Calculated properties

We ran r2SCAN on Zr6ON2 (Pnnm, orthorhombic) and found that its bulk modulus is 164 GPa.
When Zn2GaO2N (Cmc21, orthorhombic) (temperature: 600, bands: hse06, carriers: electrons, doping: 19) is calculated with phonons at Γ and the response to a field (r²SCAN), the static permittivity, as AMSET was given it is 9.5 and the polar phonon's effective energy is 73 meV.
We ran r²SCAN+rVV10 on YMo2SbO9 (C2/c, monoclinic) and found that its formation energy is -2.41 eV/atom.
When delta′-Ti2N (I41/amd) is calculated with r2SCAN, the shear modulus is 114.7 GPa and the Young's modulus is 287 GPa.
We ran r²SCAN+rVV10 on MgSnN2 (Pna21) and found that its lattice thermal conductivity along a at 300 K by the Boltzmann equation in r2SCAN is 43.02 W/(m K), its lattice thermal conductivity along b at 300 K by the Boltzmann equation in r2SCAN is 42.51 W/(m K), its lattice thermal conductivity along c at 300 K by the Boltzmann equation in r2SCAN is 48.20 W/(m K), its free path beyond which half of the heat is carried at 300 K by the Boltzmann equation in r2SCAN is 371.8 nm, its mean lattice thermal conductivity with one isotope of each element at 300 K by the Boltzmann equation in r2SCAN is 49.40 W/(m K) and its share of the heat-carrying phonons' scattering that is by four-phonon collisions at 300 K by the Boltzmann equation in r2SCAN is 2.6 %.
When Hf6C (R-3) (spin-orbit: if heavy) is calculated with the bands' velocities (r²SCAN, with PBEsol's spin-orbit correction), the plasma energy in r2SCAN, with any correction for spin-orbit coupling is 1.71 eV.
We ran r2SCAN on La3Ga3Al2SnO14(10-11) surface (P321, trigonal) and found that its surface energy is 1.41 J/m2.
When AgIn2PSe2 (I-4m2, tetragonal) is calculated with r2SCAN, the electron-phonon coupling λ with 0.1 holes per atom in r2SCAN is 0.29, the logarithmic mean energy of the phonons that couple with 0.1 holes per atom in r2SCAN is 8.8 meV, the superconducting temperature by anisotropic theory with 0.1 holes per atom in r2SCAN is 0.0 K and the superconducting temperature with 0.1 holes per atom in r2SCAN is 0.0 K.
We ran r²SCAN, Reuss's bound at 300 K on ScHf2N3 (Immm, orthorhombic) and found that its Reuss bulk modulus at 300 K by r2SCAN is 250.2 GPa.
We ran G0W0 with spin-orbit coupling on GaAl2N3 (Cm, monoclinic) and found that its theoretical band gap is 5.23 eV. As measured, GaAl2N3 (alloy, P63mc) has a band gap of 4.87 eV (film, optical transmittance and reflectance).
When Zn2SiO4 (R-3) is calculated with HSE06, the net magnetic moment is 0.00 μB/atom.
We ran DD-RSH-CAM on V3O7(OH) (P21/m, monoclinic) and found that its theoretical band gap is 4.69 eV.
When ZrSnSe4 (P-3m1, trigonal) (temperature: 300) is calculated with r²SCAN+rVV10, the lattice thermal conductivity in its best direction at 300 K by the Boltzmann equation in r2SCAN is 9.89 W/(m K), the mean lattice thermal conductivity with one isotope of each element at 300 K by the Boltzmann equation in r2SCAN is 7.17 W/(m K), the share of the heat-carrying phonons' scattering that is by four-phonon collisions at 300 K by the Boltzmann equation in r2SCAN is 6.0 %, the free path beyond which half of the heat is carried at 300 K by the Boltzmann equation in r2SCAN is 39.6 nm, the lattice thermal conductivity along a at 300 K by the Boltzmann equation in r2SCAN is 9.89 W/(m K) and the lattice thermal conductivity along b at 300 K by the Boltzmann equation in r2SCAN is 9.89 W/(m K).
When Fe3Al2 (Fdd2, orthorhombic) is calculated with phonons alone in PBEsol, with the spins held in order, at 300 K, the phonon-limited mean free path of electrons at 300 K is 5.4 nm and the phonon-limited resistivity at 300 K is 40.82 μΩ cm.
We ran r²SCAN+rVV10 on Sr3LaNb3O12 (R3, rhombohedral) and found that its density is 5.78 g/cm³, its energy above competing phases is 2 meV/atom and its cohesive energy is 6.74 eV/atom.
When MgAlO(BO3) (Pnma, orthorhombic) is calculated with HSE06, the theoretical band gap is 6.46 eV.